Within r2SCAN meta-GGA, a (101) slab of Pt4Pd5Ge4 (I4/m) (t_film = 7.4 Å) is found to have a calculated band gap of 0.00 eV.

A (001) slab of Sr3SiO (Pnma) (t_film = 14.1 Å) was studied in HSE06 hybrid DFT, where its calculated band gap equals 0.42 eV. When Sr3SiO (Pnma) is measured, the optical gap is 0.84 eV (from a Tauc plot for a direct gap, at room temperature, by diffuse reflectance, on a pressed powder).

Within HSE06 hybrid DFT, the (100) surface of SmRhO3 (Pnma) (5.7 Å film) is found to have a calculated band gap of 1.50 eV.

Tl2TeCl4I2 (I4/m) was studied in ωB97X, where its calculated band gap equals 6.38 eV.